Simulation summary

ordered MgS₀.₂Te₀.₈ (#160) was studied in r2SCAN (remark: doubtful: two programs disagree under PBEsol), where its lattice constant c equals 54.81 Å.
Within r2SCAN, GeSiO3 (R-3) (remark: doubtful) is found to have a lattice constant c of 20.48 Å.
Within r2SCAN, As1 Be1 K2 P1 Rb2 (#160) ([11-20] axis strained uniaxially by -1%) is found to have a lattice constant c of 26.55 Å, a ρ of 2.447 g/cm3, an average nearest-neighbor distance of 2.831 Å, a shortest P–X distance (X in the first shell) of 1.979 Å, a distance from P to its farthest first-shell neighbor of 1.979 Å and an average transverse strain of 0.246 %.
rhombohedral LaCuO₃ (biaxial ε∥ = -0.5%, (10-10) plane) was studied in r2SCAN, where its lattice constant c equals 13.11 Å, its ρ equals 7.297 g/cm3, its average nearest-neighbor distance equals 2.048 Å, its shortest Cu–X distance (X in the first shell) equals 1.938 Å, its distance from Cu to its farthest first-shell neighbor equals 1.948 Å and its out-of-plane strain ε⊥ for the (10-10) orientation equals 0.538 %. Experimentally, unstrained LaCuO3 (trigonal, R-3c) has a = 5.499, c = 13.217 Å.
delafossite AgInO2 (R-3m) (+1% uniaxial strain along [11-20]) was studied in PBEsol, where its lattice constant c equals 18.80 Å, its ρ equals 7.219 g/cm3, its average nearest-neighbor distance equals 2.092 Å, its shortest In–X distance (X in the first shell) equals 2.169 Å, its distance from In to its farthest first-shell neighbor equals 2.180 Å and its average transverse strain equals -0.259 %. In experiments on unstrained AgInO2 (3-layer polytype, R-3m), a = 3.276, c = 18.875 Å (powder X-ray diffraction).
Ba3 Lu4 O9 (#146) (biaxial ε∥ = -2.4%, (10-10) plane) was studied in r2SCAN, where its lattice constant c equals 24.27 Å, its ρ equals 8.324 g/cm3, its average nearest-neighbor distance equals 2.243 Å, its shortest O–X distance (X in the first shell) equals 2.131 Å, its distance from O to its farthest first-shell neighbor equals 2.356 Å and its out-of-plane strain ε⊥ for the (10-10) orientation equals 1.812 %. Experiment gives unstrained Ba3 Lu4 O9 (R3) a = 6.03, c = 24.753 Å (diffraction).
Within HSE06+D3, As1 B1 Ga1 N1 (#187) (at 1 GPa) (remark: doubtful: two programs disagree under rev-vdW-DF2) is found to have a lattice constant c of 6.921 Å.
Within r2SCAN, BaIrSiO6 (P312) (+1% uniaxial strain along [11-20]) is found to have a lattice constant c of 5.795 Å, a ρ of 6.029 g/cm3, an average nearest-neighbor distance of 1.907 Å, a shortest O–X distance (X in the first shell) of 1.792 Å, a distance from O to its farthest first-shell neighbor of 1.937 Å and an average transverse strain of -0.346 %.
Within r2SCAN, MgSnN2 (I-42d) (-2% uniaxial strain along [100]) is found to have a lattice constant c of 9.649 Å, a ρ of 5.119 g/cm3, an average nearest-neighbor distance of 2.077 Å, a shortest N–X distance (X in the first shell) of 2.074 Å, a distance from N to its farthest first-shell neighbor of 2.088 Å and an average transverse strain of 0.768 %.
alpha-cristobalite GeO2 (P41212) (-1.5% biaxial strain in the (100) plane) was studied in r2SCAN, where its lattice constant c equals 7.006 Å, its ρ equals 4.038 g/cm3, its average nearest-neighbor distance equals 1.744 Å, its shortest Ge–X distance (X in the first shell) equals 1.743 Å, its distance from Ge to its farthest first-shell neighbor equals 1.746 Å and its out-of-plane strain ε⊥ for the (100) orientation equals 0.441 %. When unstrained GeO2 (phase not stated) is measured, the density is 4.228 g/cm³ (298 K). When unstrained GeO2 (α-cristobalite type, P41212) is measured, a = 4.99, c = 7.06 Å.
Within r2SCAN, BaGeO₃ (barium metagermanate) (#148) (biaxial ε∥ = -0.5%, (11-20) plane) is found to have a lattice constant c of 17.34 Å, a ρ of 6.091 g/cm3, an average nearest-neighbor distance of 2.036 Å, a shortest Ba–X distance (X in the first shell) of 2.497 Å, a distance from Ba to its farthest first-shell neighbor of 2.500 Å and an out-of-plane strain ε⊥ for the (11-20) orientation of 0.388 %. As measured, unstrained BaGeO3 (hexagonal) has a density of 4.73 g/cm³.
Within HSE06, Ba2 La1 Nb1 O6 (#87) ([100] axis strained uniaxially by +0.8%) is found to have a lattice constant c of 8.718 Å, a ρ of 6.219 g/cm3, an average nearest-neighbor distance of 2.186 Å, a shortest La–X distance (X in the first shell) of 2.364 Å, a distance from La to its farthest first-shell neighbor of 2.391 Å and an average transverse strain of -0.240 %.
Au3 Cu1 (#139) (biaxial ε∥ = +1.2%, (100) plane) was studied in r2SCAN, where its lattice constant c equals 8.164 Å, its ρ equals 16.80 g/cm3, its average nearest-neighbor distance equals 2.807 Å, its shortest Au–X distance (X in the first shell) equals 2.804 Å, its distance from Au to its farthest first-shell neighbor equals 2.898 Å and its out-of-plane strain ε⊥ for the (100) orientation equals -2.240 %.
Within r2SCAN, GaAl2As2Sb (I-4m2) (+1.5% uniaxial strain along [100]) is found to have a lattice constant c of 17.41 Å, a ρ of 4.348 g/cm3, an average nearest-neighbor distance of 2.512 Å, a shortest Al–X distance (X in the first shell) of 2.483 Å, a distance from Al to its farthest first-shell neighbor of 2.635 Å and an average transverse strain of -0.353 %.
Within HSE06+D3, Br1 F4 N1 O1 (#108) (at 3 GPa) (remark: doubtful: two programs disagree under rVV10) is found to have a lattice constant c of 10.34 Å.
Br4 I2 K2 Li1 Sc1 (#87) (biaxial ε∥ = -0.75%, (110) plane) was studied in r2SCAN, where its lattice constant c equals 11.81 Å, its ρ equals 3.663 g/cm3, its average nearest-neighbor distance equals 2.876 Å, its shortest Li–X distance (X in the first shell) equals 2.705 Å, its distance from Li to its farthest first-shell neighbor equals 2.990 Å and its out-of-plane strain ε⊥ for the (110) orientation equals 0.653 %.
Within r2SCAN, Cu2 La1 Lu1 O2 Se2 (#99) (biaxial ε∥ = -2%, (100) plane) is found to have a lattice constant c of 8.598 Å, a ρ of 7.938 g/cm3, an average nearest-neighbor distance of 2.350 Å, a shortest Lu–X distance (X in the first shell) of 2.179 Å, a distance from Lu to its farthest first-shell neighbor of 2.222 Å and an out-of-plane strain ε⊥ for the (100) orientation of 1.273 %.
Ag₃PO₄ (trisilver phosphate) (#164) was studied in r2SCAN+D3(BJ) (remark: doubtful: two programs disagree under rVV10), where its lattice constant c equals 5.380 Å.
Within r2SCAN, BeCd2ZnS4 (R3m) (-2.4% uniaxial strain along [11-20]) is found to have a lattice constant c of 39.10 Å, a ρ of 4.257 g/cm3, an average nearest-neighbor distance of 2.315 Å, a shortest Be–X distance (X in the first shell) of 2.063 Å, a distance from Be to its farthest first-shell neighbor of 2.375 Å and an average transverse strain of 0.776 %.
Mn3Ge (I4/mmm) (-1% biaxial strain in the (100) plane) was studied in PBEsol (remark: not the ground state), where its lattice constant c equals 6.779 Å, its ρ equals 8.635 g/cm3, its average nearest-neighbor distance equals 2.482 Å, its shortest Mn–X distance (X in the first shell) equals 2.481 Å, its distance from Mn to its farthest first-shell neighbor equals 2.596 Å and its out-of-plane strain ε⊥ for the (100) orientation equals 1.183 %. When unstrained Mn3Ge (tetragonal, I4/mmm) is measured, a = 3.81, c = 7.26 Å.
Pd₄S (tetrapalladium sulfide) (#114) ([100] axis strained uniaxially by +1.2%) was studied in r2SCAN, where its lattice constant c equals 5.584 Å, its ρ equals 10.17 g/cm3, its average nearest-neighbor distance equals 2.353 Å, its shortest S–X distance (X in the first shell) equals 2.347 Å, its distance from S to its farthest first-shell neighbor equals 2.491 Å and its average transverse strain equals -0.424 %. As measured, unstrained Pd4S (P-421c) has a density of 10.27 g/cm³ (single crystal, 298 K). As measured, unstrained Pd4S (tetragonal, Pd4Se type, P-421c) has a = 5.115, c = 5.59 Å.
Within HSE06, NaMnCl₃ (sodium manganese trichloride) (#148) (biaxial ε∥ = -3%, (11-20) plane) is found to have a lattice constant c of 18.18 Å, a ρ of 2.663 g/cm3, an average nearest-neighbor distance of 2.550 Å, a shortest Cl–X distance (X in the first shell) of 2.500 Å, a distance from Cl to its farthest first-shell neighbor of 2.893 Å and an out-of-plane strain ε⊥ for the (11-20) orientation of 2.737 %. As measured, unstrained NaMnCl3 (ilmenite type, R-3) has a = 6.591, c = 18.627 Å (single crystal, single-crystal X-ray diffraction) and a density of 2.62 g/cm³ (293 K, immersion in toluene).
tetragonal BaO2 (I4/mmm) was studied in r2SCAN (remark: doubtful: two programs disagree under PBEsol), where its lattice constant c equals 6.858 Å and its average nearest-neighbor distance equals 1.883 Å. Experimentally, it has c = 6.841 Å (CaC2 type).
beta-beryllium monoxide ([100] axis strained uniaxially by +4.5%) was studied in r2SCAN, where its lattice constant c equals 2.666 Å, its ρ equals 2.855 g/cm3, its average nearest-neighbor distance equals 1.622 Å, its shortest Be–X distance (X in the first shell) equals 1.622 Å, its distance from Be to its farthest first-shell neighbor equals 1.711 Å and its average transverse strain equals -1.056 %. In the lab, unstrained BeO (β, P42/mnm) shows a = 4.75, c = 2.74 Å (high-temperature phase, prepared at 2100 C, X-ray diffraction). In the lab, unstrained BeO (β, tetragonal, P42/mnm) shows a density of 2.69 g/cm³ (theoretical density, high-temperature phase).